First-principles data

compound	symmetry	system	functional	mean atomic volume [Å³/atom]	lab value
IrAg7	No. 225	under 12 GPa pressure	CHGNet 0.3.0 (machine-learned potential)	16.1	-
GaIn4AsSb4	No. 160	-	DFT-PBEsol	32.3	-
pre-perovskite lead(II) titanate	No. 87	under 10 GPa pressure	PET-OMAD-S (machine-learned potential)	12.8	PbTiO3 (I4/m) at ambient pressure: volume 14.65 Å³/atom (293 K, diffraction)
Zn7S5SeTe	No. 160	uniaxial strain ε = +0.5% along [0001]	DFT-r2SCAN	21.3	-
Ru4IrCo	No. 156	uniaxial strain ε = -2.4% along [11-20]	DFT-PBEsol	12.8	-
SiS2	Pa-3	-	rVV10	16.4	SiS2 (I-42d): volume 21.34 Å³/atom (diffraction)
GaSF	No. 156	under 1 GPa pressure	vdW-DF2	20.4	-
Sr6IrO	No. 162	-	r2SCAN+SOC	40.3	-
BaZnInGa2	Imm2	-	rMS-RPBEl	24.3	-
TiTa2Nb4	C2/m	-	PET-OMat-S (machine-learned potential)	18.1	-
Cs3RbLi2BiAs	No. 156	-	DFT-r2SCAN	41.1	-
Cu4Hg2SiGeS4Se4	No. 1	(010) in-plane biaxial strain of -0.8%	DFT-PBEsol	20.6	-